Computed values

## LuAgO2 in I41/amd
DFT (r2SCAN) results
theoretical smallest direct gap: 1.901 eV

## α-LiAlO2 in R-3m
LDA+U results
theoretical smallest direct gap: 6.550 eV

## β-tin silicon in I41/amd
DFT (LDA) results
volume: 14.9 Å³ per atom
experimental value: Si (Fd-3m): volume 20.02 Å³/atom (diffraction)

## Ta3Ti2HfN6 in Pmm2, +0.75% [001] uniaxial strain
AM05 results
density of states within about 0.4 eV of the Fermi level: 0.418 states/eV per atom

## In6Se5S, atomically thin sheet, -2% uniaxial strain along the shortest lattice vector
r2SCAN+D3(BJ) results
ionization energy: 6.35 eV

## dhcp Pd in P63/mmc, +3% biaxial strain in the (0001) plane
DFT-PBE results
lowest optical phonon at the zone centre (negative if imaginary): 59.28 cm⁻¹

## NiCo2Si6 in I4/mmm
DFT (r2SCAN) results
volume: 12.7 Å³ per atom

## ordered GaP0.5Sb0.5 in R3m, (0001)-plane biaxial strain: -1%
revTPSS results
density of states within about 0.2 eV of the Fermi level: 0.029 states/eV per atom
energy relative to the unstrained cell: 2.062 meV/atom
mean in-plane stress, positive in tension: -1.362 GPa

## ordered Hf0.5Zr0.5SSe in P3m1
GLLB-SC results
electron effective mass: 0.58 electron masses

## ordered LiBa0.5Sr0.5F3 in P4/mmm
PBE+D3 results
theoretical smallest direct gap: 6.785 eV

## GaAlBaO3F2 in P-62c
AM05 results
remark: doubtful: it includes the strain energy of another functional's geometry
formation energy: -2.87 eV per atom

## CrWV2N2 in P4mm
DFT-PBE results
formation energy: -0.68 eV per atom

## HfPbBa2O6 in P4/mmm
PBE+U results
volume: 15.8 Å³ per atom

## SnSi2CO8 in P-4m2
PBE+U results
volume: 17.5 Å³ per atom

## ordered GaSe0.75S0.25 in P3m1, P3m1 configuration, 17% heteroatomic pairs
PBE+D3(BJ) results
theoretical band gap: 0.93 eV

## ordered K2LiAs0.5P0.5 in Amm2, +3% biaxial strain parallel to (001), zero out-of-plane strain
DFT-PBE results
mean distance to the nearest neighbour: 2.949 Å
shortest distance from Li to its first shell of neighbours: 2.413 Å
longest distance from Li to its first shell of neighbours: 2.512 Å

## monoclinic aluminum niobate in C2/m, (001)-plane biaxial strain: -4.5%
SevenNet-l3i5 (machine-learned potential) results
remark: without LO-TO splitting
highest zone-center phonon: 936 cm⁻¹

## cubic germanium selenide
DFT (LDA) results
bulk modulus: 70 GPa
experimental value: GeSe (Pnma): bulk modulus 37.9 GPa

## LaBiAl2O6 in R32
DFT-PBEsol results
formation energy: -2.77 eV per atom

## Al3Cu in P63/mmc
r2SCAN+D3(BJ) results
remark: doubtful
density of states within about 0.2 eV of the Fermi level: 0.365 states/eV per atom

## Ti2EuCaO6 in I-42m
MACE-MPA-0 (machine-learned potential) results
volume: 11.9 Å³ per atom

## HfMo3N4 in P2/m
BLYP results
formation energy: -0.79 eV per atom

## MoW2Si6 in C222, (010)-plane biaxial strain: -3.6%
DFT (LDA) results
energy relative to the unstrained cell: 61.82 meV/atom
mean in-plane stress, positive in tension: -21.78 GPa

## Ge2SbAuTe5 in P3m1
DFT-PBE results
density of states within about 0.2 eV of the Fermi level: 0.661 states/eV per atom

## Bi2RuFeO6 in P4/mmm
CHGNet 0.3.0 (machine-learned potential) results
lowest optical phonon at the zone centre (negative if imaginary): -259.9 cm⁻¹

## ordered Hf0.25Ti0.75Si in Pmmm
vdW-DF2 results
density of states within about 0.2 eV of the Fermi level: 0.556 states/eV per atom

## ordered InCl0.75Br0.25 in P4/mmm, at 4.5 GPa
optB88-vdW results
remark: doubtful
electron effective mass: 0.14 electron masses

## SiCO4 in C2
DFT-PBE results
theoretical smallest direct gap: 4.733 eV

## CsRbBr2 in R-3m
RPBE results
formation energy: -1.82 eV per atom

## Heusler InAg2Li
DFT-PBEsol results
volume: 17.2 Å³ per atom
experimental value: volume 17.72 Å³/atom (diffraction)

## ThBiSe in P4/nmm
AM05 results
density of states within about 0.2 eV of the Fermi level: 0.496 states/eV per atom

## AlGaInAs3 in P3m1
GFN1-xTB (tight binding) results
elastic constant C44: 12.70 GPa
Poisson's ratio (Hill average): 0.367
Vickers hardness (empirical estimate): 2.671 GPa
longitudinal speed of sound in a polycrystal: 4.072 km/s
transverse speed of sound in a polycrystal: 1.869 km/s
elastic Debye temperature: 217.9 K